DFT results

* Ni4W in #87: GAM atomic volume 12 A^3/atom; vs experimental value: volume = 11.67 Å³/atom (diffraction)
* CdLa2 in Cmcm: HSE06 lowest zone-center optical phonon frequency (negative if imaginary) 20.14 cm^-1
* In7PAs6 in #160: HISS CBM effective mass 0.05 m_0
* Sc3C2 in #164, at 10 GPa: MS1 atomic volume 14 A^3/atom